Calculations on hexagonal La2PdNiPb2 in P-6m2 with GGA-PBEsol yield a mass density of 9.908 g/cm3, an average nearest-neighbor distance ⟨d_NN⟩ of 2.924 Å, an a-axis lattice constant of 4.747 Å, a lattice parameter c of 7.363 Å and an average Pb-site bond length (3 nearest neighbors) of 2.741 Å.
Calculations on trigonal Nb2Ta3Mo4 in P-3m1 with TM yield a DOS within ~0.2 eV of E_F of 0.779 states/eV per atom.
With r2SCAN meta-GGA, we obtain for TaRh2Al5 in I4/mmm (at 6 GPa) a DOS within ~0.2 eV of E_F of 0.151 states/eV per atom, a shear modulus (VRH average) of 114.6 GPa, an E_VRH of 286.0 GPa, a C11 of 327.0 GPa, a C12 of 117.9 GPa and a C13 of 131.8 GPa.
With DFT-LDA, we obtain for CO2-I (at p = 1 GPa) (remark: without LO-TO splitting) a highest-frequency Γ mode without LO–TO splitting of 2421 cm^-1. Measurements on CO2 (alpha-CO2 (cubic), Pa-3) find a highest zone-centre phonon of 2344 cm⁻¹ (film, 65 K, infrared transmission spectroscopy).
Calculations on 2H-CsNiF3 (AFM stacking of FM (0001) layers) with r2SCAN meta-GGA yield an a-axis lattice constant of 6.234 Å, a lattice parameter c of 5.202 Å, a mass density of 4.716 g/cm3 and an average nearest-neighbor distance ⟨d_NN⟩ of 2.234 Å. In the lab, CsNiF3 (hexagonal, P63/mmc) shows a = 6.236, c = 5.225 Å (298 K).
Calculations on monoclinic Nb16AgAu in C2/m with GGA-PBEsol yield a DOS within ~0.4 eV of E_F of 0.942 states/eV per atom, a shear modulus (VRH average) of 50.40 GPa, an E_VRH of 138.6 GPa, a ν_H of 0.375, a longitudinal sound velocity v_l (polycrystalline) of 5.163 km s⁻¹ and a polycrystalline transverse sound velocity of 2.309 km s⁻¹.
Calculations on orthorhombic AuAsS in Pca2_1 with DFT-LDA yield a theoretical direct gap E_g,dir of 0.743 eV.
Calculations on monoclinic Sr2CoAl2O6 in C2/m with PET-OMat-S (machine-learned potential) yield a lowest ω_opt(Γ) (< 0 if imaginary) of -84.99 cm^-1.
Calculations on Zr5Al3 in I4/mcm (-2.25% uniaxial strain along [001]) with MACE-MPA-0 (machine-learned potential) yield a strain energy per atom of 4.327 meV/atom and a uniaxial stress (+ tensile, − compressive) of -2.994 GPa.
Calculations on monoclinic In4P2BiSb in Pm (Pm ordered phase, 83% dissimilar pairs) with r2SCAN meta-GGA yield an energy relative to the ordered Pmm2 structure of 0.776 meV/atom.
With DFT-LDA, we obtain for Cs2KRbTe6 in Cm a theoretical band gap E_g of 0.6 eV.
With GGA-PBEsol, we obtain for TaNbCo4Mo2 in P-4m2 an E_f of 0.2 eV/atom.
With DFT-LDA, we obtain for Sr2RhZnN in P4/mmm a DOS within ~0.2 eV of E_F of 0.429 states/eV per atom.
With HSE06+BSE, we obtain for KNbO3 in Pm-3m (+0.5% uniaxial strain along [001]) a power reflection coefficient at 589 nm of 20.48 % and a real refractive index (589 nm) of 2.653. When unstrained KNbO3 (Amm2) is measured, the refractive index is 2.3.
With DFT-LDA, we obtain for WCl6 in R-3 a hole conductivity effective mass (directional harmonic mean) of 4.300 m_e.
Calculations on Ca4Pd3PtZn2 in C2 with r2SCAN meta-GGA yield an elastic-constant Debye temperature T_D of 262.9 K.
With LAK, we obtain for Ti3Cu4 in I4/mmm a DOS within ~0.2 eV of E_F of 0.342 states/eV per atom, a spin polarization around the Fermi energy of -7.36 % and a largest atomic spin magnetic moment of 0.387 Bohr magnetons. Experimentally, it has an ordered moment of 0.17 μB (single crystal, for Ti, 5 K, single-crystal neutron diffraction).
Calculations on BaCu2GaS4 in I-42m with AM05 yield a theoretical band gap E_g of 0.0 eV.
With HSE06 hybrid DFT, we obtain for Hf2NbGa2 in P4/mbm a theoretical band gap E_g of 0.0 eV.
With GGA-PBEsol, we obtain for orthorhombic AgCNTe in Pnnm an average electron effective mass of 0.52 m_e.
With GGA-PBEsol, we obtain for TaRu in P4/mmm (at 12 GPa) a DOS within ~0.2 eV of E_F of 0.959 states/eV per atom and a Fermi velocity averaged over the Fermi surface of 5.170 10⁵ m/s.
With GGA-PBEsol, we obtain for rhombohedral Zr2NbMo3 in R-3m a bulk modulus B of 187 GPa.
With r2SCAN+rVV10, we obtain for triclinic C18H18Cl2N2O2 in P-1 (-2% isotropic strain within the (010) plane) a volume per atom of 9 A^3/atom. Measurements on unstrained C18H18Cl2N2O2 (P-1) find a volume of 10.47 Å³/atom (295 K, diffraction).
Calculations on orthorhombic Si2N2O in Cmc2_1 with M08-HX yield a theoretical band gap E_g of 8.3 eV.